## francium cadmium iodide FrCdI3 (C2/m), (001) face, 12.2 Å thin film
HSE06 results
EA: 2.52 eV

## MgCoNi2C (P4/mmm), neutral C vacancy, 30-atom cell, from the pure elements
r²SCAN results
formation energy: 0.07 eV

## L12 FeNi3 (Pm-3m), rhodium replacing iron, 1 of 8 replaced
PBEsol+DMFT results
maximum long-time d-shell magnetic moment in the paramagnetic phase: 2.610 μ_B
maximum instantaneous local moment of a d shell: 2.802 μ_B

## Al2C5Si2Zr2 (R-3m), oxygen replacing carbon (4-fold site), 1 of 15 replaced
r²SCAN results
a: 3.262 Å
unit-cell edge length c: 41.48 Å
average nearest-neighbor distance at the 4-coordinate dopant site: 1.967 Å
ΔV/V (per-atom volumes): 0.966 %

## scandium palladium antimonide Sc3Pd12Sb (P4/mmm), neutral palladium on the scandium site (site 2 of 2), 32-atom host supercell
r²SCAN results
average DOS within approximately ±0.4 eV of the Fermi level: 0.616 states/eV per atom

## tin silicide Sn3Si2 (Imm2)
PBEsol results
remark: doubtful: it relaxed to a cell whose proportions differ from the given one's by over 8%
cell volume per atom: 28.3 Å³ per atom

## beryllium thallium bromide BeTlBr3 (C2/m), (001) face, 16.3 Å thin film
HSE06 results
computed energy band gap: 4.66 eV

## Ag6ZnGa (P4/mmm), Cd substituting for Ga, 1 in 4
PBEsol results
energy of substitution: -0.10 eV

## Zr4Se3Te5 (Pm)
r2SCAN+SOC results
remark: doubtful: it includes the strain energy of another functional's geometry
formation energy from the elements: -1.25 eV per atom

## nickel bismuth oxide NiBi2O6 (Pnnm), neutral oxygen vacancy (site 1 of 2), 36-atom host supercell
PBEsol+DMFT results
maximum long-time d-shell magnetic moment in the paramagnetic phase: 0.371 μ_B
maximum instantaneous local moment of a d shell: 1.304 μ_B

## As2GeTe4 (R-3m)
HSE06 results
computed widest DOS gap near the Fermi level EF: 0.463 eV
computed ε(lowest unoccupied) − ε(highest occupied): 0.463 eV

## SiSn (P-3m1), (10-10) surface, 11.0 Å film, hydrogen-capped
PBEsol results
ionization potential: 4.46 eV

## TiTaC2 (P2/m), V substituting for Ti (site 2 of 2), 1 in 6
PBEsol results
average DOS within approximately ±0.4 eV of the Fermi level: 0.329 states/eV per atom

## Nb2Rh intermetallic (I4/mcm), (100) face, 9.3 Å thin film
r2SCAN+SOC results
work function Φ: 3.84 eV

## Br3Cl2Cs2OW (Fmm2)
r²SCAN results
formation energy from the elements: -1.70 eV per atom

## CaAuBi intermetallic (R-3m), neutral bismuth vacancy, 24-atom host supercell
PBEsol results
average DOS within approximately ±0.4 eV of the Fermi level: 0.217 states/eV per atom

## mercury zinc sulfide HgZn2S3 (P3m1)
PBEsol results
elastic stiffness constant C13: 48.61 GPa
elastic stiffness constant C33: 132.1 GPa
elastic stiffness constant C44: 23.18 GPa
isotropic Poisson ratio (VRH): 0.337
longitudinal acoustic velocity (polycrystalline average): 4.325 km/s
aggregate shear-wave velocity VS: 2.146 km/s

## Y3Pd2 intermetallic (P4/mbm)
optB88-vdW results
average DOS within approximately ±0.2 eV of the Fermi level: 0.914 states/eV per atom

## AuCu5 (Cmmm)
HSE06 results
computed energy band gap: 0.00 eV

## β-calcium nitride
sX-LDA results
computed energy band gap: 1.23 eV
measured: Ca3N2 (α, anti-bixbyite, Ia-3): band gap = 1.55 eV

## rubidium potassium phosphide RbK2P (Fm-3m)
LDA results
conduction-band effective mass: 0.12 mₑ

## rubidium copper telluride RbCuTe3 (C2/c), cadmium replacing copper, 1 of 6 replaced
HSE06 results
average DOS within approximately ±0.4 eV of the Fermi level: 0.261 states/eV per atom

## Mg4ZrNb3N8 (R-3m)
HSE06 results
average DOS within approximately ±0.4 eV of the Fermi level: 0.210 states/eV per atom

## strontium ruthenium oxide SrRu2O6 (P-31m), carbon replacing oxygen, dopant: C, 16.7%
r2SCAN+rVV10 results
remark: doubtful
net spin magnetic moment per cell: 0.211 μ_B
max. atomic spin moment ms: 0.087 μ_B

## TiCo3Ni5 intermetallic (Imm2)
EAM (force field) results
aggregate shear-wave velocity VS: 2.870 km/s
Debye temperature from elastic constants: 422.9 K

## (001)-oriented titania surface (Pnma), 13.6 Å thin film
WC results
ionization potential: 6.58 eV
measured: TiO2 (P42/mnm): ionisation energy = 7.57 eV (single crystal, (001) face, UPS work function plus XPS valence-band edge)

## LaSeS (Cm)
N12 results
mixing energy relative to LaSe2 and LaS2 in the Immm structure: 15.84 meV/atom

## magnesium chromium telluride MgCr2Te4 (Fd-3m), neutral chromium vacancy, 28-atom host supercell
r2SCANh results
remark: doubtful: the moment doesn't fit the electron count, so bands are partly filled on this k-mesh
computed ε(lowest unoccupied) − ε(highest occupied): 0.000 eV
net spin magnetic moment per cell: 18.5 μ_B
max. atomic spin moment ms: 3.451 μ_B

## hafnium titanium tin telluride Hf2TiSnTe8 (P2/m)
r2SCAN+D3(BJ) results
mass density: 6.975 g/cm³
mean nearest-neighbour distance: 2.843 Å
a: 9.648 Å
lattice constant b: 3.924 Å
unit-cell edge length c: 9.717 Å
lattice angle β of the conventional cell: 92.00 deg

## AlInGa6Te6Se2 (Cm)
OFR2 results
remark: doubtful: it includes the strain energy of another functional's geometry
formation energy from the elements: -0.45 eV per atom

## Ca3Pt2Ga9 (C2/m), Ta substituting for Ca (16-fold site), 1 in 6
r2SCAN+D3(BJ)+SOC results
average DOS within approximately ±0.4 eV of the Fermi level: 0.290 states/eV per atom

## strontium titanium platinum oxide Sr2TiPtO6 (I4/m), (100) face, 11.0 Å thin film
HSE06 results
EA: 4.33 eV